Cd2Zn2TeSe2S (P2, #3)
functional: r2SCAN
volume: 26.2 Å³/atom

Sn4SiCGe4 (Imm2)
functional: PET-OMat-S (machine-learned potential)
volume: 24.9 Å³/atom

ordered W0.5Mo0.5Si2 (Cmmm, #65)
functional: PBE
volume: 13.6 Å³/atom

Ta3Hf4TiSi8 (Pmm2)
functional: PET-OMat-S (machine-learned potential)
volume: 16.8 Å³/atom

ordered W0.5Mo0.5N (P3m1, #156)
functional: PBEsol
volume: 11.5 Å³/atom

Pt2ZrY (Amm2, #38)
functional: MACE-MPA-0 (machine-learned potential)
volume: 20.9 Å³/atom

nickel monophosphide (Pbca, #61)
functional: PBEsol
volume: 12.3 Å³/atom
expt.: volume 12.72 Å³/atom (diffraction)

Sb3As4P (R3m, #160)
functional: MACE-MPA-0 (machine-learned potential)
remark: doubtful: it relaxed to a cell whose proportions differ from the given one's by over 8%
volume: 26.0 Å³/atom

Tl3AsSe2S (Cm)
functional: PBEsol
volume: 26.9 Å³/atom

MgCdS2 (R3m)
functional: SevenNet-0+D3(BJ) (machine-learned potential)
volume: 23.7 Å³/atom

CsBa (Pm-3m)
functional: PBE
volume: 66.2 Å³/atom

AlCoRhTi (P4mm, #99)
functional: PBEsol
volume: 13.0 Å³/atom